| Compound | Symmetry | System | Theory | Volume [Å³ per atom] | observed |
|---|---|---|---|---|---|
| orthorhombic BaSi2 | Pnma | +3.6% biaxial strain in the (100) plane | PBEsol | 29 | unstrained BaSi2 (Pnma): volume 29.03 Å³/atom (diffraction) |
| C₄H₁₆Cl₆N₂Pt | Immm, orthorhombic | under an applied pressure of 2 GPa | rVV10 | 11 | - |
| TiNb₂WCo₂ | I4mm, tetragonal | (001)-plane biaxial strain: +3% | r2SCAN | 15 | - |
| LaAuO2 | Pnnm | +0.5% biaxial strain in the (010) plane | CHGNet 0.3.0 (machine-learned potential) | 18 | - |
| A-type Lu₂O₃ | - | - | vdW-DF-C09 | 13 | Lu2O3 (I213): volume 13.94 Å³/atom (diffraction) |
| Al₈C₂S₇O | Cm, monoclinic | (010)-plane biaxial strain: +1.5% | PBEsol | 19 | - |
| NiAs-type TiTe | P63/mmc | - | r2SCAN+SOC | 21 | volume 20.34 Å³/atom (diffraction) |
| Ba₃Ag₂Bi₄ | C2/m, monoclinic | - | HSE06 | 36 | - |
| Te2Se | P63mc | +1.5% uniaxial strain along [0001] | HSE06+D3 | 31 | - |
| RuCo2Ni2 | C2/m | - | vdW-DF2 | 12 | - |
| CaCuOS | P63mc | - | r2SCAN | 17 | - |
| anatase (TiO₂) | - | -1% [100] uniaxial strain | MS0 | 12 | unstrained TiO2 (I41/amd): volume 11.35 Å³/atom (298 K, diffraction) |